La2Ni5B4 (C2/m): theory against experiment

Volume. Calculations give 12.51 Å³/atom with r2SCAN+rVV10, 12.84 Å³/atom with GGA-PBE and 12.63 Å³/atom with r²SCAN. Experiment gives 13.41 Å³/atom (diffraction).